Computed values

Task: estimate the HISS result for V3Co4Ge2Si2 (Immm).
Answer: calculated bandgap energy 0.00 eV

Q: What does LDA give for FeB-type ZrGe (under 8 GPa)?
A: The atomic volume is 17.2 A^3/atom.

Q: What does MACE-MPA-0 (machine-learned potential) give for TiRh2Al (No. 225)?
A: The ΔE_f is -1.00 eV/atom.

Task: estimate the MGGAC result for Mg4AlGaO7 (P63/mmc).
Answer: hole effective mass (harmonic mean over directions) 5.848 m0

Task: estimate the PBEsol+DMFT result for CrPt12Sn3 (No. 123).
Answer: maximum dynamically screened moment of a d shell in the paramagnetic state 3.669 μ_B and largest instantaneous d-electron local moment 3.871 μ_B

Q: What does PBE0 give for CdHgSeTe (No. 160)?
A: The calculated min. direct gap is 0.761 eV.

Q: What does r²SCAN give for Li4Nb4SO7 (No. 8)?
A: The d_min(Nb–first shell) is 2.111 angstrom and the d_max from Nb to its first coordination shell is 2.423 angstrom.

Q: What does GGA-PBEsol give for CuNi7Sn8 (No. 164)?
A: The calculated bandgap energy is 0.00 eV.

Task: estimate the r²SCAN result for AgSn2InTe4 (Cmmm).
Answer: volumetric mass density 6.819 g/cc and mean NN distance 3.068 angstrom

Task: estimate the r²SCAN result for La4RhAg2In (No. 166) ((0001) biaxial strain, ε = +1%).
Answer: strain perpendicular to the (0001) plane -0.792 %

Q: What does r²SCAN give for fcc Au (+1.2% [110] uniaxial strain)?
A: The calculated bandgap energy is 0.00 eV.
Experiment gives unstrained Au (Fm-3m) a band gap of 0 eV (a metal, no gap).

Q: What does GGA-PBEsol give for RhAs (Pnma)?
A: The atomic volume is 15.3 A^3/atom.
Experimentally, it has a volume of 15.09 Å³/atom (diffraction).

Q: What does LDA give for SnMo3Se3Te5 (No. 156)?
A: The DOS near E_F (about ±0.4 eV) is 0.253 states/eV per atom.

Q: What does DD-RSH-CAM give for Li3BiO4 (I-43m) (on the lattice of Li3NbO4)?
A: The onset of the high-absorption region (α ≥ 10/μm) is 4.707 eV, the R(589 nm) is 10.01 %, the n at 589 nm is 1.925, the k (589 nm) is 0.000, the n at 193 nm is 2.213 and the k (193 nm) is 0.614.

Task: estimate the HSE06 result for Ba2ScBiO6 (No. 225).
Answer: ΔE_f -2.53 eV/atom

Q: What does PET-OMat-S (machine-learned potential) give for NbCo4Ga3 (No. 139)?
A: The ΔE_f is -0.29 eV/atom.

Q: What does r²SCAN give for Pt3Pd2In (No. 70) ((001) biaxial strain, ε = -1%)?
A: The atomic volume is 15.7 A^3/atom.

Q: What does HSE06 give for ordered In0.5Al0.5Sb (No. 160) (+2% equibiaxial strain in (0001), other strain components zero)?
A: The calculated min. direct gap is 0.737 eV.

Task: estimate the r2SCAN+rVV10 result for WSe2 (P-6m2) (+3% biaxial strain in the (0001) plane, other dimensions held).
Answer: hole effective mass (harmonic mean over directions) 0.810 m0, total energy per atom referenced to zero strain 26.59 meV/atom and average in-plane stress (tensile positive) 6.338 GPa
In experiments on WSe2 (single layer, P63/mmc), the hole mass is 0.54 m_e (monolayer, film, ARPES).

Task: estimate the MS1 result for Sr2TaNbN2O4 (No. 103) (remark: doubtful: it includes the strain energy of another functional's geometry).
Answer: ΔE_f -2.40 eV/atom

Task: estimate the r²SCAN result for Ca2CoNi3 (C2/m).
Answer: magnetic moment per atom 0.00 μ_B/atom

Task: estimate the r²SCAN result for 8H-SiC (No. 186) ((11-20) biaxial strain, ε = -1.6%).
Answer: electron band mass 0.37 m0
When unstrained SiC (α, P63mc) is measured, the electron mass is 0.6 m_e (averaged effective mass).

Q: What does GGA-PBEsol give for RbCrS2O8 (P-3) (+2.4% shear strain between [0001] and [1-100])?
A: The largest on-site spin moment is 2.766 μ_B, the total energy per atom referenced to zero strain is 0.547 meV/atom and the tangential stress is 0.523 GPa.

Q: What does SevenNet-0 (machine-learned potential) give for MgHgTe2 (Fdd2)?
A: The atomic volume is 35.8 A^3/atom.

Task: estimate the r²SCAN result for MgTi2O4 (No. 63) ((001) biaxial strain, ε = +1.5%).
Answer: d_max from Mg to its first coordination shell 2.222 angstrom and strain perpendicular to the (001) plane -1.010 %

Task: estimate the r²SCAN result for TaNb3Co4P4 (Pm) (+6.75% shear strain between [100] and [001]).
Answer: mean NN distance 2.325 angstrom, d_min(Nb–first shell) 2.485 angstrom and d_max from Nb to its first coordination shell 3.029 angstrom

Task: estimate the HSE06 result for CaCu2GeS4 (No. 121).
Answer: ΔE_f -0.86 eV/atom

Task: estimate the MACE-MPA-0 (machine-learned potential) result for Ti6MoCu (No. 47).
Answer: atomic volume 16.1 A^3/atom

Q: What does SevenNet-0+D3(BJ) (machine-learned potential) give for Hf2PdS6 (No. 2) (remark: doubtful: it relaxed to a cell whose proportions differ from the given one's by over 8%)?
A: The VRH shear modulus G is 27.02 GPa, the VRH Young's modulus is 69.53 GPa and the Poisson's ratio (Voigt–Reuss–Hill average) is 0.286.

Task: estimate the GGA-PBEsol result for Al2In2NPAs2 (No. 39).
Answer: ΔE_f -0.29 eV/atom

Q: What does WC+SOC give for CuInSn (R-3m)?
A: The DOS near E_F (about ±0.2 eV) is 0.373 states/eV per atom.

Q: What does rVV10 give for C7H4Br2O (No. 11)?
A: The atomic volume is 12.6 A^3/atom.
Experimentally, it has a volume of 12.96 Å³/atom (123 K, diffraction).